First-principles data

GGA-PBEsol run on VWC [Pmn21, no. 31] finished: mean density of states in a window of roughly ±0.2 eV centred on E_F = 0.510 states/eV per atom, Hill shear modulus = 167.1 GPa, isotropic Young's modulus in the Voigt–Reuss–Hill (VRH) scheme = 424.1 GPa, isotropically averaged Drude plasma energy = 4.832 eV, ρ_0λ averaged over transport directions = 9.849 10⁻¹⁶ Ω m², Poisson's ratio (Voigt–Reuss–Hill average) = 0.269
r²SCAN run on ZrTa3C4 [Pmmm, no. 47] finished: mean density of states in a window of roughly ±0.2 eV centred on E_F = 0.306 states/eV per atom
optB86b-vdW run on Ti2TaC3 [P-3m1, no. 164] finished: mean density of states in a window of roughly ±0.2 eV centred on E_F = 0.263 states/eV per atom
r²SCAN run on ZrNi2Si2 [I4/mmm, no. 139] finished: mean density of states in a window of roughly ±0.2 eV centred on E_F = 0.540 states/eV per atom
GGA-PBEsol run on body-centered cubic niobium, pressurized to 5 GPa finished: mean density of states in a window of roughly ±0.2 eV centred on E_F = 1.428 states/eV per atom, ⟨v_F⟩ = 5.911 10⁵ m/s, isotropically averaged Drude plasma energy = 9.665 eV, ρ_0λ averaged over transport directions = 3.753 10⁻¹⁶ Ω m² [experimental value: Nb (Im-3m) at ambient pressure: plasma energy = 7.21 eV (from infrared Drude fit, optical), product of resistivity and mean free path = 3.72 10⁻¹⁶ Ω m² (the material constant of Mayadas et al.)]
rev-vdW-DF2 run on Pd2Cd3 [P-3m1], on the lattice of Pd2In3 finished: mean density of states in a window of roughly ±0.2 eV centred on E_F = 0.384 states/eV per atom
LDA run on 3R-CaSi2 [R-3m] finished: mean density of states in a window of roughly ±0.2 eV centred on E_F = 0.249 states/eV per atom, ⟨v_F⟩ = 4.112 10⁵ m/s
GGA-PBEsol run on CsCl-type RhIn [Pm-3m, no. 221] finished: mean density of states in a window of roughly ±0.2 eV centred on E_F = 0.565 states/eV per atom, ⟨v_F⟩ = 4.052 10⁵ m/s
rev-vdW-DF2 run on rocksalt titanium carbide, (001) in-plane biaxial strain of +1.2% finished: mean density of states in a window of roughly ±0.2 eV centred on E_F = 0.152 states/eV per atom, ⟨v_F⟩ = 5.577 10⁵ m/s, isotropically averaged Drude plasma energy = 3.480 eV, Drude ħω_p (ab-plane component) = 3.503 eV, bare c-axis plasma frequency ω_p,c = 3.433 eV, ρ_0λ averaged over transport directions = 24.87 10⁻¹⁶ Ω m²
PW91 run on A15 Ta3Au [Pm-3n, no. 223] finished: mean density of states in a window of roughly ±0.2 eV centred on E_F = 1.390 states/eV per atom
GGA-PBEsol run on SrRh2 [Fd-3m] finished: mean density of states in a window of roughly ±0.2 eV centred on E_F = 1.138 states/eV per atom, Hill shear modulus = 44.90 GPa, isotropic Young's modulus in the Voigt–Reuss–Hill (VRH) scheme = 120.3 GPa, elastic modulus C11 = 175.7 GPa, elastic modulus C12 = 99.37 GPa, elastic modulus C44 = 50.04 GPa
GGA-PBE run on Ti2InC [P63/mmc, no. 194], (0001) in-plane biaxial strain of -1% finished: mean density of states in a window of roughly ±0.2 eV centred on E_F = 0.304 states/eV per atom
GGA-PBE run on Cr3Si-type trimolybdenum silicide finished: mean density of states in a window of roughly ±0.2 eV centred on E_F = 0.511 states/eV per atom
optB88-vdW run on Ti2CN [P-6m2, no. 187] finished: mean density of states in a window of roughly ±0.2 eV centred on E_F = 0.378 states/eV per atom, ⟨v_F⟩ = 4.275 10⁵ m/s
r²SCAN run on hcp Cd [P63/mmc], +1.5% biaxial strain in the (10-10) plane, other dimensions held (remark: doubtful) finished: mean density of states in a window of roughly ±0.2 eV centred on E_F = 0.228 states/eV per atom, strain energy = 3.336 meV/atom
GGA-PBE run on A15 niobium-tin finished: mean density of states in a window of roughly ±0.2 eV centred on E_F = 1.473 states/eV per atom
GGA-PBEsol run on Zr2TaSbN4 [P-6m2, no. 187] finished: mean density of states in a window of roughly ±0.2 eV centred on E_F = 0.386 states/eV per atom
GGA-PBE run on PdZn [P4/mmm], on the lattice of NiZn finished: mean density of states in a window of roughly ±0.2 eV centred on E_F = 0.186 states/eV per atom, ⟨v_F⟩ = 11.69 10⁵ m/s, Hill shear modulus = 105.2 GPa, isotropic Young's modulus in the Voigt–Reuss–Hill (VRH) scheme = 285.5 GPa, elastic modulus C11 = 498.6 GPa, elastic modulus C12 = 214.6 GPa
GGA-PBEsol run on ScNi2Sn [Fm-3m, no. 225], lattice parameters set to ScNi2Ga values finished: mean density of states in a window of roughly ±0.2 eV centred on E_F = 0.574 states/eV per atom, ⟨v_F⟩ = 3.836 10⁵ m/s, largest atomic spin magnetic moment = 0.000 μB
r²SCAN run on NbRh [P63/mmc, no. 194] finished: mean density of states in a window of roughly ±0.2 eV centred on E_F = 0.752 states/eV per atom, ⟨v_F⟩ = 4.475 10⁵ m/s, isotropically averaged Drude plasma energy = 5.514 eV, Drude ħω_p (ab-plane component) = 5.448 eV, bare c-axis plasma frequency ω_p,c = 5.645 eV, ρ_0λ averaged over transport directions = 8.816 10⁻¹⁶ Ω m²
GGA-PBE run on Pd [Fm-3m], -2% biaxial strain in the (001) plane finished: mean density of states in a window of roughly ±0.2 eV centred on E_F = 2.170 states/eV per atom, ⟨v_F⟩ = 2.832 10⁵ m/s, isotropically averaged Drude plasma energy = 7.202 eV, Drude ħω_p (ab-plane component) = 7.241 eV, bare c-axis plasma frequency ω_p,c = 7.123 eV, ρ_0λ averaged over transport directions = 4.134 10⁻¹⁶ Ω m² [experimental value: unstrained Pd (Fm-3m): plasma energy = 5.5 eV, plasma energy = 5.67 eV (from infrared Drude fit, optical), plasma energy = 5.46 eV (Drude fit by eye to infrared optical constants)]
GGA-PBEsol run on WAs [I41md, no. 109], lattice parameters set to NbAs values finished: mean density of states in a window of roughly ±0.2 eV centred on E_F = 0.696 states/eV per atom, ⟨v_F⟩ = 3.830 10⁵ m/s
PBE+SOC run on AlB2-type hafnium diboride, [1-100], [11-20] shear strain component = +1.5% finished: mean density of states in a window of roughly ±0.2 eV centred on E_F = 0.099 states/eV per atom
r²SCAN run on ZrLi [Pm-3m, no. 221], lattice parameters set to ZrRu values finished: mean density of states in a window of roughly ±0.2 eV centred on E_F = 0.893 states/eV per atom, ⟨v_F⟩ = 3.675 10⁵ m/s, isotropically averaged Drude plasma energy = 4.648 eV, ρ_0λ averaged over transport directions = 9.730 10⁻¹⁶ Ω m²
GGA-PBE run on Cu2Al3 [P-3m1, no. 164], (0001) in-plane biaxial strain of +1% finished: mean density of states in a window of roughly ±0.2 eV centred on E_F = 0.260 states/eV per atom
r2SCAN+rVV10 run on L12 PtCu3, pressurized to 1.5 GPa (remark: doubtful) finished: mean density of states in a window of roughly ±0.2 eV centred on E_F = 0.422 states/eV per atom, ⟨v_F⟩ = 5.599 10⁵ m/s
r2SCAN+SOC run on MoAl2 [P6/mmm, no. 191] finished: mean density of states in a window of roughly ±0.2 eV centred on E_F = 0.513 states/eV per atom, ⟨v_F⟩ = 3.981 10⁵ m/s, Hill shear modulus = 77.38 GPa, isotropic Young's modulus in the Voigt–Reuss–Hill (VRH) scheme = 200.9 GPa, elastic modulus C11 = 265.0 GPa, elastic modulus C12 = 136.5 GPa
GGA-PBEsol run on AgCo2Ge [Fm-3m, no. 225], lattice parameters set to LiCo2Ge values finished: mean density of states in a window of roughly ±0.2 eV centred on E_F = 0.779 states/eV per atom, ⟨v_F⟩ = 2.555 10⁵ m/s, largest atomic spin magnetic moment = 0.002 μB
r²SCAN run on fluorite-type PtSn2 finished: mean density of states in a window of roughly ±0.2 eV centred on E_F = 0.316 states/eV per atom, ⟨v_F⟩ = 9.350 10⁵ m/s, isotropically averaged Drude plasma energy = 5.894 eV, ρ_0λ averaged over transport directions = 14.61 10⁻¹⁶ Ω m²
r²SCAN run on blue gold (AuIn2), (001) in-plane biaxial strain of -1% finished: mean density of states in a window of roughly ±0.2 eV centred on E_F = 0.328 states/eV per atom, ⟨v_F⟩ = 11.98 10⁵ m/s, average in-plane stress (tensile positive) = -0.697 GPa
AM05 run on LaNi2P2 [I4/mmm] finished: mean density of states in a window of roughly ±0.2 eV centred on E_F = 0.360 states/eV per atom
GGA-PBEsol run on dicalcium nitride [R-3m, no. 166], pressurized to 2 GPa finished: mean density of states in a window of roughly ±0.2 eV centred on E_F = 0.310 states/eV per atom, ⟨v_F⟩ = 4.415 10⁵ m/s, isotropically averaged Drude plasma energy = 2.704 eV, Drude ħω_p (ab-plane component) = 3.226 eV, bare c-axis plasma frequency ω_p,c = 1.054 eV, ρ_0λ averaged over transport directions = 30.02 10⁻¹⁶ Ω m² [experimental value: Ca2N (R-3m) at ambient pressure: plasma energy = 2.78 eV (Drude-Lorentz fit to reflectivity)]